## Ru₆ZrGe₃Si₃ (P6̄m2)
PET-OMat-S (machine-learned potential) results
atomic volume: 15 Å³ per atom

## vacancy-ordered double perovskite Cs2SnCl6 (Fm-3m)
r²SCAN results
lowest zone-centre optic mode frequency (negative when imaginary): 49.40 cm⁻¹
average high-frequency dielectric constant: 2.731
static refractive index n(0) averaged over directions: 1.652
optical birefringence (extraordinary minus ordinary): 0.000
measured: refractive index 1.647 (at 589 nm)

## Zr₂SrBaO₆ (Pmm2)
MACE-MPA-0 (machine-learned potential) results
atomic volume: 15 Å³ per atom

## C (Fd-3m)
WC results
B_0: 451 GPa
measured: bulk modulus 444 GPa (diamond, 298 K, isothermal, Reuss, from equation of state)

## Mg₆As₃Bi (R3̄m), -1.5% (0001) biaxial strain
GGA-PBEsol results
electronic density of states near the Fermi level (within about 0.2 eV): 0.084 states/eV per atom
E_strained − E_unstrained: 2.700 meV atom⁻¹
average in-plane stress (tensile positive): -1.232 GPa

## moganite (silicon dioxide) (C2/c)
SevenNet-0 (machine-learned potential) results
atomic volume: 14 Å³ per atom
measured: volume 12.67 Å³/atom (298 K, diffraction)

## Zr₂HfS₅Se (P3m1)
PET-OMat-S+D3(BJ) (machine-learned potential) results
atomic volume: 22 Å³ per atom

## ZrGeO₄ (zirconium germanate) (I4̄m2), pressurized to 2 GPa
GGA-PBE results
electron effective mass: 0.62 m₀

## VNb₂ScB₄ (P1), P1 ordering, 59% unlike pairs
GGA-PBE results
atomic volume: 11 Å³ per atom

## zinc-blende boron phosphide (F4̄3m)
GFN1-xTB (tight binding) results
Vickers hardness predicted by an empirical model: 20.38 GPa
longitudinal sound speed in the polycrystalline material: 10.88 km/s
S-wave velocity of the polycrystalline material: 6.824 km/s
Debye temperature Θ_D from the average sound velocity: 978.0 K
measured: Vickers hardness 28 GPa (polycrystal, load 10 N, Vickers microhardness), Debye temperature 975 K (adamantine, single crystal)

## B2 nickel monoaluminide (Pm3̄m)
PET-OMat-S (machine-learned potential) results
remark: without LO-TO splitting
ω_max(Γ): 294 cm⁻¹

## ScCuCs₂Cl₆ (P3̄m1)
GGA-PBEsol results
atomic volume: 27 Å³ per atom

## ordered Sn₀.₅Si₀.₅O₂ (Cmmm), +1.5% (001) biaxial strain
GGA-PBE results
E_strained − E_unstrained: 4.750 meV atom⁻¹
average in-plane stress (tensile positive): 5.239 GPa

## CrAgRbF₆ (Imma)
r²SCAN results
largest local magnetic moment (spin contribution): 2.710 μB

## AlIn₃P₂As₂ (Cm)
GW (G0W0@PBE) results
calculated electronic band gap: 1.3 eV

## YVSe2Te2 (P-6m2)
PBE+D3(BJ) results
ΔH_f: -0.7 eV/atom

## CrMoO₄ (Cmm2), +2% [100] uniaxial strain
r²SCAN results
net magnetic moment μ: 0.0 Bohr magnetons per atom

## ilmenite-type NiMnO₃
r2SCAN+rVV10 results
atomic volume: 9 Å³ per atom

## Li3CuO3 (P42/mnm)
r²SCAN results
calculated electronic band gap: 1.3 eV
measured: Li3CuO3 (phase not stated): band gap 0.88 eV (298 K, n-type)

## Cu₃Mg₃As₄ (P4̄3m)
GGA-PBEsol results
electronic density of states near the Fermi level (within about 0.2 eV): 0.475 states/eV per atom
Hill-averaged shear modulus G_H: 13.11 GPa
VRH-averaged elastic modulus E: 37.07 GPa
C11: 94.25 GPa
C12: 60.74 GPa
C44: 11.11 GPa

## SnNiCuIn (Pmn2₁)
LDA results
electronic density of states near the Fermi level (within about 0.2 eV): 0.336 states/eV per atom

## LiScO₂ (lithium scandate) (R3̄m)
GGA-PBEsol results
ΔH_f: -3.1 eV/atom

## HfTi4S3Se7 (P3m1)
PBE+D3(BJ) results
atomic volume: 20 Å³ per atom

## Y2ScInN4 (Cm)
HSEsol results
calculated E_g (direct): 2.238 eV